r²SCAN gives SnGeSe2 [R-3m] a cell volume per atom of 25 Å³/atom.

GGA-PBE predicts that BiCs4I12Nb [R-3m] has a cell volume per atom of 50 Å³/atom.

MACE-MPA-0 (machine-learned potential) predicts that rhombohedral ordered LiTa<sub>0.5</sub>Nb<sub>0.5</sub>O<sub>3</sub> [No. 146] (R3 site ordering, fraction of unlike pairs = 77%) has a cell volume per atom of 11 Å³/atom.

EAM (force field) gives cubic Mo<sub>3</sub>Ag [No. 221] a cell volume per atom of 18 Å³/atom.

When ZnCu2Ni (P4/mmm) is measured, the volume is 12.01 Å³/atom (diffraction). optB88-vdW gives tetragonal ZnCu<sub>2</sub>Ni [No. 123] a cell volume per atom of 12 Å³/atom.

GGA-PBEsol gives trigonal Zn<sub>6</sub>S<sub>5</sub>Se [No. 156] a cell volume per atom of 20 Å³/atom.

PET-MAD-S 1.6 (machine-learned potential) predicts that rhombohedral ordered Sc<sub>0.8</sub>Al<sub>0.2</sub>N [No. 166] (+2.4% strain applied along the [0001] axis) has a cell volume per atom of 11 Å³/atom.

r²SCAN gives orthorhombic Bi<sub>2</sub>Ag<sub>2</sub>Au [No. 64] (1 GPa) a cell volume per atom of 23 Å³/atom.